Computed values

PBEsol+DMFT predicts that MnCaBr6 [C2] has a max. long-lived d moment (PM state) of 3.419 μ_B and a maximum equal-time d-shell moment of 3.620 μ_B.
HSE06 gives NbIrGe [P-6m2] a bulk modulus B_0 of 252 GPa.
DD-r2SCANH gives Ga4MgO7 [C2/c] a theoretical E_g (direct) of 6.193 eV.
PBEsol on HSE06 bands with spin–orbit coupling predicts that MgTe [F-43m] (+0.8% biaxial strain in the (001) plane) has a spherically averaged electron mobility μ_n (300 K) of 429.7 cm²/(V s), a mean electron mobility in the plane of strain at 300 K of 430.7 cm²/(V s), a μ_n (300 K, normal to strain plane) of 427.9 cm²/(V s), a one-third of the trace of the hole mobility tensor at 300 K of 33.36 cm²/(V s), a ⟨μ_h⟩ in the strained plane (300 K) of 31.17 cm²/(V s) and a hole mobility perpendicular to the strained plane at 300 K of 37.76 cm²/(V s).
MACE-MPA-0 (machine-learned potential) gives Co2VZr3 [Fmm2] (remark: doubtful: the cell and its end members may not have kept one structure) an alloy formation enthalpy from the I4/mcm parent compounds V2Co and Zr2Co of 57.48 meV atom⁻¹.
HISS predicts that V3WS8 [P-6m2] (same cell size and shape as WMo3S8) has a theoretical band gap of 0.0 eV.
r2SCAN+SOC predicts that Zn3PbS2Te2 [R3m] has a DOS near E_F (about ±0.2 eV) of 0.213 states/eV per atom.
SCAN+rVV10 predicts that FeCl4 [Cmmm] has a maximum atom-resolved spin moment of 3.305 μ_B.
PBEsol gives Zr6Si2P [P-62m] a volume of 19 Å^3/atom.
rVV10 predicts that ordered La2Te0.5Se1.5S [Pm] has a volume of 33 Å^3/atom.
PET-MAD-S 1.6 (machine-learned potential) gives ordered ScZrSi0.5Ge1.5As2 [Fmm2] a shear sound speed (polycrystalline) of 2.331 km/s and a θ_D from the mean sound velocity of 291.9 K.
PBEsol predicts that Pd2Ta [Immm] has a room-temperature resistivity of 14 μΩ·cm.
PBEsol gives AuIn4Sb5 [R3m] a D_calc of 6.323 g cm⁻³, a mean nearest-neighbour distance of 2.774 Å, a lattice parameter a of 4.573 Å, a cell parameter along the c axis of 55.03 Å and an average nearest-neighbor distance at the 4-coordinate Au site of 2.683 Å.
MACE-MPA-0 (machine-learned potential) predicts that Fe2RhRuSr2Si4 [C222] has an E_form of -0.6 eV/atom.
HSE06 predicts that Bi2CuRuO6 [R3] (remark: not the ground state; doubtful) has a theoretical band gap of 1.0 eV.
PBEsol predicts that NbAgRb2O4 [I-42m] has a theoretical band gap of 1.7 eV.
PBEsol gives RuAl2 [Fddd] (-2% biaxial strain in the (001) plane) a volume of 13 Å^3/atom.
PBEsol predicts that MgZn7S2O6 [P3m1] (remark: doubtful) has a one-third of the trace of the high-frequency dielectric tensor of 5.102 and a static refractive index n(0) averaged over directions of 2.259.
rVV10 gives Sn2TiSe6 [C2/m] (-3.6% strain along [010], no Poisson relaxation) (remark: without LO-TO splitting) a top zone-centre optical mode of 249 cm^-1.
PET-OMAD-S (machine-learned potential) predicts that WTiSi2C4 [P3m1] has a bulk modulus B_0 of 205 GPa.
r2SCAN+SOC predicts that AgIn3Au2 [P-4m2] has a DOS near E_F (about ±0.2 eV) of 0.348 states/eV per atom.
PBEsol gives Pt4GeSi [P4mm] a ρ_0λ along c of 53.05 10⁻¹⁶ Ω m².
HSE06 predicts that ordered Zr0.5Hf0.5N [R-3m] has a DOS near E_F (about ±0.2 eV) of 0.281 states/eV per atom and an average electron speed at the Fermi level of 9.550 10⁵ m/s.
WC predicts that alpha′-Ag3In [Pm-3m] has a DOS near E_F (about ±0.2 eV) of 0.298 states/eV per atom and an average electron speed at the Fermi level of 12.23 10⁵ m/s.
r²SCAN gives ordered Sn0.5Ge0.5O2 [I-4m2] (at p = 5 GPa) a volume change of -2.597 %.
PBEsol gives Be2SnGeAs4 [I-4] an electron effective mass of 0.29 mₑ.
vdW-DF2 gives AlMo [Fd-3m] a DOS near E_F (about ±0.2 eV) of 0.325 states/eV per atom.
PBEsol gives ZnSr2BaSi2O8 [P-3m1] ((11-20) biaxial strain, ε = -0.75%) a softest optical mode frequency at q = 0 (negative if unstable) of -39.88 cm^-1, a one-third of the trace of the high-frequency dielectric tensor of 3.568 and a static refractive index n(0) averaged over directions of 1.889.
Experiment gives unstrained BaF2 (Fm-3m) a band gap of 10.5 eV. HSE06 predicts that cubic BaF2 [Fm-3m] ((110) biaxial strain, ε = -1.6%) has a theoretical band gap of 8.8 eV.
rev-vdW-DF2 gives HfWAu8 [Cmmm] a DOS near E_F (about ±0.2 eV) of 0.523 states/eV per atom.
MS-B86bl predicts that PtAg [P4/mmm] ((3+3) SL) has a DOS near E_F (about ±0.4 eV) of 0.795 states/eV per atom.
r²SCAN gives InGaAsSb [Pmm2] (-1.5% uniaxial strain along [100]) a volume of 28 Å^3/atom.